r²SCAN+D3(BJ)-ATM+SOC run on Zr2V3W (space group R-3m), neutral Zr-on-V antisite, 24-atom cell finished: DOS near E_F (about ±0.4 eV) = 1.282 states/eV per atom
SevenNet-l3i5 (machine-learned potential) run on Sr2LaYO8 (space group Cm) finished: shear sound speed (polycrystalline) = 2.356 km s⁻¹, Debye temperature (elastic) = 311.5 K
r²SCAN+rVV10 run on YScCS (space group R3m), zirconium on the yttrium site, site fraction 1/13 finished: energy of substitution = -0.44 eV
HSE06 run on K4H2ClBr (space group P2/m), neutral hydrogen vacancy (site 2 of 2), supercell of 32 atoms finished: computed max. energy gap near E_F = 2.688 eV, computed energy separation between the highest filled and lowest empty states = 1.085 eV, total spin magnetic moment of the cell = 1 Bohr magnetons, highest spin magnetic moment among all atomic sites = 0.023 Bohr magnetons
r2SCAN run on PtPdNi6 (space group P4/mmm) finished: lattice parameter along the a axis = 3.617 Å, unit-cell edge length c = 7.227 Å
HSE06 run on β-tellurium trioxide, phosphorus on the tellurium site, site fraction 1/8 finished: computed max. energy gap near E_F = 1.489 eV, computed energy separation between the highest filled and lowest empty states = 0.846 eV, total spin magnetic moment of the cell = 1 Bohr magnetons, highest spin magnetic moment among all atomic sites = 0.154 Bohr magnetons [expt.: undoped TeO3 (VF3-type rhombohedral (phase I, beta-TeO3), R-3c): band gap = 3.25 eV (powder)]
r2SCAN run on Hf6ZrNbN8 (space group Cm) finished: lattice parameter along the a axis = 5.540 Å, b-axis lattice constant = 3.199 Å, unit-cell edge length c = 20.91 Å
PBEsol run on strontium stannate (SrSnO3) (space group Cmcm), (110) slab, d_slab = 9.2 Å finished: surface formation energy = 1.14 J/m^2
SCAN+rVV10 run on CaPS3 (space group R-3), free-standing 2D crystal, 3L finished: computed lowest direct band-gap energy E_dir = 3.228 eV
HSE06 run on Ag2CdSiS4 (space group Pmn21), W substituting for Cd, 1 in 4 finished: energy of substitution = 4.22 eV
PBEsol+D3 run on silver zinc tin sulfide (Ag2ZnSnS4) (space group Pmc21) (remark: doubtful: it includes the strain energy of another functional's geometry) finished: E_form = -0.37 eV/atom
r²SCAN+SOC run on NbPdSi (space group Pnma), silver on the palladium site, site fraction 1/8 finished: DOS near E_F (about ±0.4 eV) = 0.509 states/eV per atom
HSE06 run on Ba5Sr4 (space group I4/mmm), (100) slab, d_slab = 7.2 Å (remark: doubtful: it includes the strain energy of another functional's geometry) finished: surface formation energy = 0.32 J/m^2
PBEsol+DMFT run on V6Ga2CN (space group C2/m) finished: maximum long-time d-shell magnetic moment in the paramagnetic phase = 0.260 Bohr magnetons, max. d-shell μ_inst = 1.870 Bohr magnetons, m*/m_band = 1.341
r²SCAN+SOC run on Pd4Zn2GaSn (space group P4/mmm), neutral palladium antisite on the zinc site (14-fold site), 32 atoms per supercell, pure elements as reference finished: formation energy E_f = -0.45 eV
SCAN+rVV10 run on SrRuIrO6 (space group P312), neutral interstitial fluorine atom, supercell of 27 atoms (remark: doubtful: the moment doesn't fit the electron count, so bands are partly filled on this k-mesh) finished: total spin magnetic moment of the cell = 2.584 Bohr magnetons, highest spin magnetic moment among all atomic sites = 1.510 Bohr magnetons
HSE06 run on YGa6 (space group P4/nbm) finished: computed band-gap energy = 0.00 eV
LDA run on Pd4Au5 (space group I4/mmm), (100) slab, d_slab = 17.0 Å (remark: doubtful: it includes the strain energy of another functional's geometry) finished: surface formation energy = 2.11 J/m^2
WC run on Zr2MoAu (space group P4/mmm), (110) surface, 9.6 Å film (remark: doubtful: it includes the strain energy of another functional's geometry) finished: surface formation energy = 1.89 J/m^2
r2SCAN run on IrCu2 (space group P-3m1), (0001) surface, 12.6 Å film finished: surface formation energy = 1.94 J/m^2
BLYP run on Zr6AgGa (space group Pm-3) finished: DOS near E_F (about ±0.4 eV) = 0.975 states/eV per atom
LDA run on YNiP2 (space group I-4m2), Te substituting for P, 1 in 18 (remark: doubtful: it includes the strain energy of another functional's geometry) finished: energy of substitution = 1.28 eV
r²SCAN+rVV10 run on Pb2Sn4Se5Te (space group P3m1) finished: computed max. energy gap near E_F = 0.255 eV, computed energy separation between the highest filled and lowest empty states = 0.255 eV
PBEsol+DMFT run on BaNi2Sn2O7 (space group I4/mmm), fluorine on the oxygen site (6-fold site), site fraction 1/14 (remark: not the ground state) finished: maximum long-time d-shell magnetic moment in the paramagnetic phase = 1.906 Bohr magnetons, max. d-shell μ_inst = 1.932 Bohr magnetons